Simulation summary

AlInGaN3 in I4mm, using the ScInGaN3 cell parameters by DFT-PBE -> directionally averaged hole effective mass (harmonic mean) 0.638 m0
KAu3S2 in C2/m by PET-MAD-S 1.6 (machine-learned potential) -> atomic volume 27 A^3/atom
Ge2SiN4 in I-42d by DFT-PBE -> formation energy per atom -0.3 eV per atom
double perovskite Cs2AgInF6 in Fm-3m, uniaxial strain ε = +3% along [001] by DFT-r2SCAN (remark: doubtful) -> directionally averaged hole effective mass (harmonic mean) 2.064 m0
LaLuO3 in P3m1, +3% biaxial strain in the (0001) plane, other dimensions held by DFT-PBEsol -> total energy per atom referenced to zero strain 26.93 meV per atom, average in-plane stress (σxx + σyy)/2 (tensile > 0) 9.700 GPa
rock-salt CsF in Fm-3m, (001) biaxial strain, ε∥ = +4.5%, ε⊥ = 0 by PET-MAD-S 1.6 (machine-learned potential) -> total energy per atom referenced to zero strain 17.34 meV per atom, average in-plane stress (σxx + σyy)/2 (tensile > 0) 1.966 GPa
Pb2FeN2 in I4/mmm by TPSS (remark: not the ground state) -> near-Fermi-level density of states (DOS, window half-width ≈ 0.2 eV) 0.501 states/eV per atom, spin polarization around the Fermi energy -4.18 %, largest single-site spin moment (m_max) 2.768 Bohr magnetons
RuNiAl2 in P4/mmm by DFT-PBE -> K0 177 GPa
antifluorite Ir2P by DFT (LDA) -> formation energy per atom -0.4 eV per atom
TiNiSi4 in Amm2 by DFT-PBEsol (remark: doubtful: the average over energy may be far from the value at the Fermi level itself, and can even change the other way) -> near-Fermi-level density of states (DOS, window half-width ≈ 0.2 eV) 0.556 states/eV per atom
TeMoO6 in P4mm by DFT-PBE -> C33 316.1 GPa, C44 60.72 GPa, Voigt-Reuss-Hill Poisson ratio ν_VRH 0.234, polycrystalline longitudinal sound velocity 7.906 km s⁻¹, speed of sound (shear waves, polycrystal) 4.656 km s⁻¹, Debye temperature from elastic constants 636.9 K
B3Al3PSb5 in P3m1 by DFT-PBE (remark: doubtful: it includes the strain energy of another functional's geometry) -> formation energy per atom 0.2 eV per atom
YBiV2O8 in I-4m2, -1.5% biaxial strain in the (110) plane by mBJ -> computed min. direct gap 3.500 eV; vs experiment: unstrained Bi0.5Y0.5VO4 (alloy, I41/amd): band gap = 2.7 eV (diffuse reflectance onset)
BZT (Ba3ZnTa2O9) by DFT-r2SCAN -> formation energy per atom -3.1 eV per atom
PtS, isolated sheet by DFT (LDA) -> work function 5.6 eV
Hf2SeSF4 in P4/mmm, +1.8% shear strain between [001] and [110] by DFT-PBEsol -> computed min. direct gap 1.098 eV
TiNbAl2 in Fm-3m by DFT-PBEsol -> ρ 5.027 g/cc, mean distance to the closest neighbouring atom 2.754 angstrom, lattice parameter a 6.361 angstrom, ⟨d⟩ from the Al site to its 8 NNs 2.754 angstrom
K2PbBrF6 in Fm-3m by DFT-r2SCAN -> ρ 3.538 g/cc, mean distance to the closest neighbouring atom 2.419 angstrom, lattice parameter a 9.655 angstrom, ⟨d⟩ from the Br site to its 6 NNs 2.743 angstrom
TaNbO5 in P2_1/m, shear strain of +2.25% between the [001] and [010] directions by optB88-vdW -> computed min. direct gap 2.780 eV
InN, biaxially strained by -1.5% in the (10-10) plane by PET-MAD-S 1.6+D3(BJ) (machine-learned potential) -> atomic volume 15 A^3/atom; vs experiment: unstrained InN (P63mc): volume = 15.39 Å³/atom (diffraction)
MnNiP in P-62m, biaxially strained by +0.8% in the (0001) plane by DFT-PBE -> atomic volume 12 A^3/atom
TiPdSi2 in Pmc2_1, biaxially strained by +1% in the (100) plane by DFT-PBEsol -> lattice parameter a 3.682 angstrom, b 4.814 angstrom, lattice constant c 6.607 angstrom, ρ 5.969 g/cc, mean distance to the closest neighbouring atom 2.455 angstrom, shortest Pd–X distance (X in the first shell) 2.446 angstrom
Sc2BiAlO6 in P-6m2 by DFT-PBEsol -> electron effective mass m* 0.67 m0
GaNi2Al in Fm-3m by DFT-PBEsol -> lowest ω_opt(Γ) (< 0 if imaginary) 159.9 cm⁻¹